Computed values

Compound	Space group	System	measured	Functional	Result
Hf2VTe6	C2/m	-	-	r²SCAN+D3(BJ)	mean density of states in a window of roughly ±0.2 eV centred on EF 0.334 states/eV per atom; spin polarisation in the vicinity of the Fermi level 47.45 %; largest atomic spin magnetic moment 1.726 Bohr magnetons
B₄N₂AsSb	P4̄m2	-	-	PBEsol	mean density of states in a window of roughly ±0.2 eV centred on EF 0.146 states/eV per atom
Heusler TaCo₂Al	-	+1% biaxial strain in the (110) plane	unstrained TaCo2Al (Fm-3m): ordered moment 0.75 μB (for Co)	vdW-DF-cx	mean density of states in a window of roughly ±0.2 eV centred on EF 0.641 states/eV per atom; ⟨vF⟩ 2.462 10⁵ m/s; spin polarisation in the vicinity of the Fermi level -0.12 %; largest atomic spin magnetic moment 0.840 Bohr magnetons
TiNbRu₂Co₂	Imm2	-	-	LDA	mean density of states in a window of roughly ±0.2 eV centred on EF 1.238 states/eV per atom
inverse perovskite Sc₃InN	-	-	-	r²SCAN-L	mean density of states in a window of roughly ±0.2 eV centred on EF 0.507 states/eV per atom
LiBa₂PtO₆	P4/mmm	-	-	vdW-DF-cx	mean density of states in a window of roughly ±0.2 eV centred on EF 1.052 states/eV per atom
Sc4BiTe3	Pmmm	on the lattice of Sc4BiSe3	-	r2SCAN	mean density of states in a window of roughly ±0.2 eV centred on EF 0.526 states/eV per atom
VCu	P4/mmm	-	-	MN12-SX	mean density of states in a window of roughly ±0.2 eV centred on EF 0.680 states/eV per atom; ⟨vF⟩ 6.048 10⁵ m/s
NbW₃Mo	Fmm2	+3% uniaxial strain along [010]	-	PBEsol	mean density of states in a window of roughly ±0.2 eV centred on EF 0.463 states/eV per atom; uniaxial stress (+ tensile, − compressive) 9.005 GPa
Cu₆BiSn	P6̄m2	-	-	LAK	mean density of states in a window of roughly ±0.2 eV centred on EF 0.260 states/eV per atom
PtTaS2Te2	P3m1	-	-	vdW-DF2	mean density of states in a window of roughly ±0.2 eV centred on EF 0.601 states/eV per atom
A15 Nb₃Si	-	-2.25% biaxial strain in the (001) plane, other dimensions held	-	LDA	mean density of states in a window of roughly ±0.2 eV centred on EF 1.218 states/eV per atom